First-principles data

When the (01-12) surface of RaB2O4 (R3c) is calculated with r2SCAN+rVV10, the surface energy is 0.6 J/m2.
We ran DFT-r2SCAN on tetragonal Sc2MoO6 (P42/mnm, tetragonal) and found that its density is 4.45 g/cm³, its energy above competing phases is 50 meV/atom and its cohesive energy is 6.47 eV/atom.
When GeSe (R-3m) is calculated with r2SCAN+D4, the bulk modulus is 31 GPa. When GeSe (Pnma) is measured, the bulk modulus is 37.9 GPa.
When trigonal Tl2Sc6Sb3Te6 (P-31m, trigonal) is calculated with DFT-r2SCAN, the shear modulus is 20 GPa and the Young's modulus is 51 GPa.
When monoclinic AlTaO4 (C2/m, monoclinic) is calculated with DFT-r2SCAN, the density is 6.41 g/cm³, the energy above competing phases is 7 meV/atom and the cohesive energy is 7.02 eV/atom. Experiment gives AlTaO4 (alumotantite, Pbcn) a density of 7.47 g/cm³.
When orthorhombic CsNi20N4 (Cmmm, orthorhombic) is calculated with DFT-r2SCAN, the formation energy is 0.1 eV/atom.
When monoclinic Rb2Lu2Ti3O10 (Pc, monoclinic) is calculated with DFT-r2SCAN, the bulk modulus is 89 GPa.
When LiScZr11O23 (P1) is calculated with DFT-r2SCAN, the formation energy is -3.6 eV/atom.
We ran DFT-r2SCAN on fluorite-type PtGa2 (Fm-3m) and found that its bulk modulus is 135 GPa.
We ran DFT-r2SCAN on tetragonal Co4Ni5 (I4/mmm, tetragonal) and found that its bulk modulus is 220 GPa.
We ran r2SCAN+rVV10 on rhombohedral Na4Hf3Be8 (R-3m, rhombohedral) and found that its volume is 19 Å³/atom.
We ran DFT-r2SCAN on orthorhombic SrCaBN2Cl (Pnma, orthorhombic) and found that its magnetic moment is 0.0 μB/atom.